At the DFT-LDA level, the V<sub>O</sub><sup>0</sup> defect (site 3 of 4) in a sheet of W<sub>4</sub>S<sub>3</sub>O<sub>5</sub> (36-atom cell) shows a theoretical maximum gap around the Fermi energy of 0.824 eV and a theoretical occupied-unoccupied gap of 0.824 eV.
As measured, undoped AgCl (rock-salt, Fm-3m) has a band gap of 3.2 eV (300 K, indirect). At the DFT (PBE) level, the S<sub>Cl</sub> defect in AgCl in R-3m (under -3% of biaxial strain in the (111) plane, 6.25% S) shows a theoretical maximum gap around the Fermi energy of 0.802 eV and a theoretical occupied-unoccupied gap of 0.000 eV.
When TiBaO3 (P4mm) is measured, the band gap is 3.3 eV (n-type). At the revTPSS level, the Ga<sub>Ti</sub> defect in orthorhombic perovskite TiBaO<sub>3</sub> (16.7% Ga) shows a theoretical maximum gap around the Fermi energy of 2.298 eV and a theoretical occupied-unoccupied gap of 0.000 eV.
At the AM05 level, a neutral O vacancy (4-fold site) in NaLiCu2O4 in P-1 (24-atom cell) shows a theoretical maximum gap around the Fermi energy of 0.224 eV and a theoretical occupied-unoccupied gap of 0.224 eV.
According to DFT (PBEsol), the N<sub>O</sub> defect (next to 1 Mg and 4 Zn) in ZnMg<sub>2</sub>O<sub>3</sub> in P-3m1 (16.7% N) (remark: doubtful: the moment doesn't fit the electron count, so bands are partly filled on this k-mesh) has a theoretical maximum gap around the Fermi energy of 1.541 eV and a theoretical occupied-unoccupied gap of 0.000 eV.
As measured, Ba0.5Sr0.5TiO3 (alloy, Pm-3m) has an optical gap of 3.96 eV (film). At the HSE06 hybrid DFT level, Ti<sub>2</sub>SrBaO<sub>6</sub> in R3m shows a theoretical maximum gap around the Fermi energy of 3.625 eV and a theoretical occupied-unoccupied gap of 3.625 eV.
At the HSE06 hybrid DFT level, the As<sub>S</sub> defect (site 1 of 2) in Mg<sub>4</sub>S<sub>2</sub>SeTe in Imma (1 in 8) (remark: doubtful: the moment doesn't fit the electron count, so bands are partly filled on this k-mesh) shows a theoretical maximum gap around the Fermi energy of 0.894 eV, a theoretical occupied-unoccupied gap of 0.000 eV, a total magnetization of the cell of 0.500 μ_B and a largest on-site spin moment of 0.144 μ_B.
According to optB88-vdW, InLiBa<sub>2</sub>O<sub>4</sub> in P4/mmm has a theoretical maximum gap around the Fermi energy of 1.318 eV and a theoretical occupied-unoccupied gap of 1.318 eV.
In the lab, undoped ZrO2 (tetragonal, P42/nmc) shows a band gap of 5.8 eV. At the DFT (PBEsol) level, a neutral Zr vacancy in ZrO2 in P42/nmc (24-atom cell) shows a theoretical maximum gap around the Fermi energy of 3.254 eV and a theoretical occupied-unoccupied gap of 0.170 eV.
Experimentally, Al0.75Ga0.25N (alloy, wurtzite, P63mc) has a band gap of 5.25 eV (film, 300 K, deep-UV photoluminescence). According to HSE06@PBE, the Al<sub>Ga</sub><sup>0</sup> defect in Al<sub>3</sub>GaN<sub>4</sub> in Pm (32-atom cell) has a theoretical maximum gap around the Fermi energy of 4.812 eV and a theoretical occupied-unoccupied gap of 4.812 eV.
At the DFT (PBEsol) level, the V<sub>Zr</sub><sup>0</sup> defect in a sheet of ZrHf<sub>2</sub>S<sub>6</sub> (36-atom cell) shows a theoretical maximum gap around the Fermi energy of 1.135 eV and a theoretical occupied-unoccupied gap of 1.135 eV.
At the PBE0 level, BaLiP in P31m shows a theoretical maximum gap around the Fermi energy of 2.093 eV and a theoretical occupied-unoccupied gap of 2.093 eV.
In the lab, FeSe2 (Pnnm) shows a band gap of 0.9 eV. At the PBEsol0 level, orthorhombic FeSe<sub>2</sub> shows a theoretical maximum gap around the Fermi energy of 2.359 eV and a theoretical occupied-unoccupied gap of 2.359 eV.
According to DFT (PBE), the Te<sub>i</sub><sup>0</sup> defect in W<sub>2</sub>Se<sub>3</sub>Te in P-3m1 (36-atom cell) has a theoretical maximum gap around the Fermi energy of 0.519 eV and a theoretical occupied-unoccupied gap of 0.519 eV.
At the PBE0@PBE level, the V<sub>Al</sub><sup>0</sup> defect in AlGaN<sub>2</sub> in P3m1 (36-atom cell) shows a theoretical maximum gap around the Fermi energy of 1.902 eV, a theoretical occupied-unoccupied gap of 1.109 eV, a total magnetization of the cell of 3 μ_B and a largest on-site spin moment of 0.243 μ_B.
At the r2SCAN meta-GGA level, HgCd<sub>3</sub>S<sub>3</sub>Se in P3m1 shows a theoretical maximum gap around the Fermi energy of 0.696 eV and a theoretical occupied-unoccupied gap of 0.696 eV.